Computed values

crystal & symmetry & case & experiment & functional & remark & result \\
\hline
rock-salt CaTe(0 0 1) slab & Fm-3m & 12.6 Å slab & CaTe (Fm-3m): electron affinity = 3.53 eV (temperature dependence of conductivity and thermionic emission) & PBEsol+D3(BJ) & - & EA 3.11 eV \\
c-BN(1 1 0) slab & - & 5.1 Å slab & bulk BN (zincblende, F-43m): band gap = 6.4 eV (300 K, indirect) & DFT (PBE) & - & calculated electronic band gap 2.54 eV \\
IrRu & R-3m & - & - & DFT (PBE) & - & enthalpy of formation -0.01 eV per atom \\
perovskite CaO$_3$Sn(0 0 1) slab & - & 5.6 Å slab & - & PET-OMat-S+D3(BJ) (machine-learned potential) & - & surface energy 1.36 J/m² \\
Al$_3$As$_3$In$_2$Sb$_2$ & Cm & neutral missing indium atom (VIn) (next to 4 As), 30-atom host supercell & - & AM05 & - & calculated widest DOS gap near the Fermi level E$_F$ 0.667 eV; calculated gap between the highest occupied and lowest unoccupied levels 0.000 eV \\
N$_4$NaScZn$_4$(1 0 0) slab & P2/m & 5.8 Å slab & - & r2SCAN+D3(BJ) & - & surface energy 1.06 J/m² \\
Ca$_2$ClSb(11-20) slab & P3m1 & 6.9 Å slab & - & DFT (LDA) & doubtful: it includes the strain energy of another functional's geometry & surface energy 0.62 J/m² \\
vacancy-ordered double perovskite Cl$_6$Cs$_2$W & Fm-3m & - & volume = 29.87 Å³/atom (293 K, diffraction) & DFT (r2SCAN) & - & average volume per atom 30.2 A^3/atom \\
AgNaO$_2$(1 0 0) slab & C2/m & 8.4 Å slab & - & DFT (PBEsol) & - & ionization potential (IP) 5.46 eV \\
BaGa$_4$Sn(11-20) slab & P3m1 & 4.8 Å slab & - & PET-OMat-S (machine-learned potential) & - & surface energy 0.38 J/m² \\
AlN$_4$Sc$_2$Y & P2/m & neutral missing scandium atom (VSc) (site 2 of 2), 32-atom supercell, elemental reference states & - & DFT (PBEsol) & doubtful: the cell's symmetry or starting geometry may have kept it from a lower structure & formation energy E$_f$ 7.91 eV \\
ZrWN2O2 & Pc & (010) surface, 5.1 Å film & - & DFT (PBE) & - & EA 5.00 eV \\
B1 NSc & - & - & band gap = 0.9 eV & hybrid DFT (HSE06) & - & calculated widest DOS gap near the Fermi level E$_F$ 0.915 eV; calculated gap between the highest occupied and lowest unoccupied levels 0.915 eV \\
AlGaN$_3$Sc(11-20) slab & P3m1 & 7.6 Å slab & - & DFT (PBE) & - & surface energy 2.27 J/m² \\
BaS$_3$Se(0 0 1) slab & P2$_1$/m & 13.6 Å slab & - & RPBE & - & calculated lowest direct bandgap 1.199 eV \\
Ge$_3$Si$_2$Sn(0 1 0) slab & Imm2 & slab thickness 18.2 Å, H-passivated & - & DFT (r2SCAN) & - & distance between the slab's top and bottom atomic planes, not counting H 16.37 angstrom; closest contact distance among atoms other than hydrogen 2.384 angstrom \\
Ag(1 1 0) slab & - & 8.5 Å slab & - & rSCAN & doubtful & electronic density of states near the Fermi level (within about 0.2 eV) 0.308 states/eV per atom \\
LiCdSn & P63/mmc & - & - & DFT (PBEsol) & - & enthalpy of formation -0.19 eV per atom \\
Mg$_3$Sc(1 1 1) slab & Pm-3m & 7.8 Å slab & - & DFT (PBE) & - & electronic density of states near the Fermi level (within about 0.2 eV) 1.028 states/eV per atom \\
Ni & - & - & a = 3.52 Å (fcc, 298 K), density = 8.9 g/cm³ (fcc, 298 K) & DFT (PBE) & - & cell length a 3.516 angstrom; mass density 8.966 g/cc; mean nearest-neighbor separation 2.487 angstrom; minimum nearest-neighbour distance 2.487 angstrom \\
Mo$_2$W(0 0 1) slab & I4/mmm & 9.4 Å slab & - & DFT (PBEsol) & - & surface energy 3.55 J/m² \\
C$_2$NbTa(1 1 0) slab & P4/mmm & 11.1 Å slab & - & DFT (LDA) & - & WF 3.78 eV \\
Co$_6$Si$_6$Ti & P6/mmm & - & - & PET-OMat-S (machine-learned potential) & - & enthalpy of formation -0.57 eV per atom \\
hexagonal Fe$_3$Ge(0001) slab & - & 8.3 Å slab & - & DFT (PBEsol) & - & mean nearest-neighbor separation 2.470 angstrom; separation of the film's two opposite outermost atomic planes 6.617 angstrom; minimum nearest-neighbour distance 2.445 angstrom \\